First-principles data

| Crystal | Symmetry | Case | Method | Remark | Result | measured |
|---|---|---|---|---|---|---|
| PbSe | - | sheet, +2.4% biaxial strain in its plane | optB88-vdW | - | harmonic average of the effective mass of holes over crystal directions 0.175 m_0; energy relative to the unstrained structure 12.43 meV per atom; mean in-plane 2D stress (positive = tensile) 1.572 N/m | - |
| Co4GeSi3 | P21, monoclinic | +3.6% uniaxial strain along [010] | r²SCAN | - | a-axis lattice constant 5.242 angstrom; cell parameter along the b axis 6.214 angstrom; lattice parameter c 5.821 angstrom; mass per unit volume 6.877 g cm⁻³; ⟨d_NN⟩ 2.288 angstrom; shortest Co–neighbor distance in the first coordination shell 2.275 angstrom | - |
| alpha-Sn | Fd-3m | at 2 GPa | r²SCAN | - | N(E_F) 0.005 states/eV per atom | - |
| TiNbB4 | P6/mmm, hexagonal | - | GGA-PBEsol | - | cell volume per atom 8.7 Å3/atom | - |
| PbAs2S4 | Pnma | -2.25% uniaxial strain along [001] | GGA-PBE | - | harmonic average of the effective mass of holes over crystal directions 0.837 m_0; energy relative to the unstrained structure 1.311 meV per atom; tension-positive uniaxial stress -0.777 GPa | - |
| Sc4AlN5 | R-3m | - | LDA | doubtful: the gap is so narrow that the bands may be crossed or inverted | calculated lowest direct bandgap 1.195 eV | - |
| HfNi3 | R-3m | - | r²SCAN | - | a-axis lattice constant 5.233 angstrom; lattice parameter c 19.09 angstrom; mass per unit volume 11.70 g cm⁻³; ⟨d_NN⟩ 2.512 angstrom | - |
| LaInSb | I41md, tetragonal | on the lattice of LaInBi | GGA-PBE | - | ⟨d_NN⟩ 3.120 angstrom; average of the 7 shortest interatomic distances from the Sb site 3.220 angstrom | - |
| CuRh2P2I2 | F-43m | - | MACE-MPA-0 (machine-learned potential) | - | Hill-averaged shear modulus G_H 8.69 GPa; aggregate Young's modulus Y (VRH) 24.65 GPa; elastic modulus C11 61.96 GPa; elastic modulus C12 44.87 GPa; elastic modulus C44 8.78 GPa | - |
| Sb2Te3 | Immm, orthorhombic | - | PET-MAD-S 1.6 (machine-learned potential) | - | cell volume per atom 31.9 Å3/atom | Sb2Te3 (R-3m): volume 31.24 Å³/atom (diffraction) |
| WMoN2 | Cc, monoclinic | +1% biaxial strain in the (010) plane | r²SCAN | - | a-axis lattice constant 5.798 angstrom; cell parameter along the b axis 9.954 angstrom; lattice parameter c 5.716 angstrom; mass per unit volume 12.40 g cm⁻³; ⟨d_NN⟩ 2.160 angstrom; shortest Mo–neighbor distance in the first coordination shell 2.139 angstrom | - |
| In2Ga3Al3N8 | Cm | +1.5% uniaxial strain along [001], other dimensions held | SevenNet-0 (machine-learned potential) | - | energy relative to the unstrained structure 2.592 meV per atom; tension-positive uniaxial stress 4.454 GPa | - |
| spinel CoNi2S4 | Fd-3m | at 8 GPa | GGA-PBEsol | - | a-axis lattice constant 9.089 angstrom; mass per unit volume 5.388 g cm⁻³; ⟨d_NN⟩ 2.107 angstrom; shortest Co–neighbor distance in the first coordination shell 2.063 angstrom; longest Co–X distance (X = first-shell neighbor) 2.063 angstrom; volume change -4.819 % | CoNi2S4 (spinel, Fd-3m) at ambient pressure: a = 9.418 Å |
| rhombohedral LaAlO3 | R-3c | at 9 GPa | BLYP | - | cell volume per atom 11.0 Å3/atom | LaAlO3 (R-3c) at ambient pressure: volume 11.05 Å³/atom (diffraction) |
| Sc2CoSiN4 | P-6m2, hexagonal | - | GGA-PBE | - | N(E) within ~0.2 eV of E_F 0.799 states/eV per atom; spin polarization around the Fermi energy -14.67 %; highest spin moment of any atom 1.035 Bohr magnetons | - |
| SiO2 | Fd-3m | +2% biaxial strain in the (110) plane, other dimensions held | GGA-PBE | - | energy relative to the unstrained structure 13.33 meV per atom; average in-plane normal stress (+ tensile, − compressive) 6.247 GPa | - |
| alpha-FePO4 | P3121 | - | r²SCAN | not the ground state; doubtful: it includes the strain energy of another functional's geometry | formation energy from the elements -2.09 eV atom⁻¹ | formation enthalpy -1267 kJ/mol (α, 298 K) |
| HfZr3S8 | Amm2, orthorhombic | - | SevenNet-0 (machine-learned potential) | - | cell volume per atom 20.7 Å3/atom | - |
| BiVTe4 | P-6m2, hexagonal | - | GGA-PBE | - | net magnetization 0.15 μB per atom | - |
| YCuOTe | Pmm2 | - | GGA-PBEsol | - | K_0 79 GPa | - |
| CdNiCl4 | C2/m, monoclinic | -1.2% uniaxial strain along [010] | LDA | - | net magnetization 0.33 μB per atom | - |
| SiGe3O8 | C2 | -0.8% biaxial strain in the (010) plane | GGA-PBE | - | conduction-band effective mass 0.52 m_0 | - |
| Cd3STe2 | Cm, monoclinic | -2.4% biaxial strain in the (001) plane | r²SCAN | - | calculated lowest direct bandgap 0.634 eV | - |
| SnGe2SiO8 | C2/m | -1.5% biaxial strain in the (001) plane | LDA | - | cell volume per atom 9.2 Å3/atom | - |